DFT results

Calculations on O7 Sc2 Zr2 (C2/m) with HSE12 yield a calculated minimum direct band gap of 6.543 eV.
With HSE06, we obtain for the (112̄0) surface plane of As2 Au1 Cs3 K2 (R3̄m) (11.9 Å thick film) a calculated minimum direct band gap of 0.734 eV.
Calculations on the (101̄0) surface plane of palladium trifluoride (P321) (6.3 Å thick film) with r2SCAN yield a calculated minimum direct band gap of 0.242 eV.
With r2SCAN, we obtain for the (100) surface of Rb2PtAs2 (Cmcm) (6.6 Å film) a calculated minimum direct band gap of 0.604 eV.
With SG4, we obtain for Ba1 Ce1 N2 (P6₃/mmc) a calculated minimum direct band gap of 0.758 eV.
Calculations on magnesium ditelluride (Pnnm) with TASK yield a calculated minimum direct band gap of 1.603 eV.
Calculations on the (010) surface of PbBrI (Pnma) (11.2 Å film) with HSE06 yield a calculated minimum direct band gap of 3.427 eV.
In the lab, bulk CdS (wurtzite, P63mc) shows a band gap of 2.42 eV (at Γ). With r²SCAN+D3(BJ), we obtain for the (11-20) surface of CdS (R3m) (4.1 Å film) a calculated minimum direct band gap of 2.664 eV.
With r²SCAN+D4, we obtain for the (112̄0) surface plane of Ga1 H1 Rb1 Sb1 (P3m1) (8.7 Å thick film) a calculated minimum direct band gap of 1.935 eV.
With HSE06, we obtain for the (010) surface plane of Ag2 Mg1 S1 Se3 Si1 (Cm) (16.2 Å thick film) a calculated minimum direct band gap of 2.256 eV.
Calculations on the (010) surface of MgHgS2 (Pna21) (12.2 Å film) with HSE12s yield a calculated minimum direct band gap of 2.829 eV.
With HSE06, we obtain for the (100) surface plane of Ag1 Cl5 K4 (I4) (4.8 Å thick film) a calculated minimum direct band gap of 4.832 eV.
In experiments on bulk CeO2 (cubic fluorite, Fm-3m), the smallest direct gap is 3.27 eV (powder, UV-vis absorption). Calculations on the (111) surface plane of ceria (CeO₂) (Fm3̄m) (9.3 Å thick film) with HSE06 yield a calculated minimum direct band gap of 3.695 eV.
With r2SCAN, we obtain for the (110) surface plane of Pb3 Se4 Sn1 (P4/mmm) (15.1 Å thick film) a calculated minimum direct band gap of 0.544 eV.
Calculations on the (110) surface plane of ordered Sr₀.₅Ca₁.₅Ge (Pmc2₁) (8.5 Å thick film) with r2SCAN yield a calculated minimum direct band gap of 0.357 eV.
With HSEsol, we obtain for the (001) surface of AgNO3 (P21212) (5.1 Å film) a calculated minimum direct band gap of 4.656 eV.
With r2SCAN, we obtain for Sb2 Zn1 (P4₃2₁2) a calculated minimum direct band gap of 1.044 eV.
Measurements on bulk PbVO3Cl (Pnma) find a band gap of 2.25 eV (powder, diffuse reflectance). Calculations on the (001) surface of PbVO3Cl (Pnma) (7.1 Å film) with HSE06 yield a calculated minimum direct band gap of 3.788 eV.
With HSE06, we obtain for the (010) surface of Sn5S6 (C2/m) (11.2 Å film) a calculated minimum direct band gap of 1.159 eV.
With HSE06, we obtain for a thin (100)-oriented layer of Ba2 F6 Mg1 (ca. 8 Å thick, in the ordered crystal's own setting, outermost F sites occupied by Cl) a calculated minimum direct band gap of 6.395 eV.
Calculations on the (112̄0) surface plane of ordered In₀.₂₅Ga₀.₇₅P₀.₇₅Sb₀.₂₅ (P3m1) (10.1 Å thick film) with HISS+SOC yield a calculated minimum direct band gap of 1.758 eV.
Calculations on the (110) surface of La2STe2 (Cmc21) (8.7 Å film) with PBEsol yield a calculated minimum direct band gap of 1.237 eV.
Experiment gives bulk AgSbS2 (miargyrite, monoclinic, Cc) a band gap of 1.72 eV (powder, diffuse reflectance spectroscopy). Calculations on the (001) surface plane of silver antimony sulfide (P2/c) (10.8 Å thick film) with PBEsol yield a calculated minimum direct band gap of 1.135 eV.
Calculations on the (11-20) surface of CuInO3 (R3m) (6.8 Å film) with r2SCAN yield a calculated minimum direct band gap of 0.411 eV.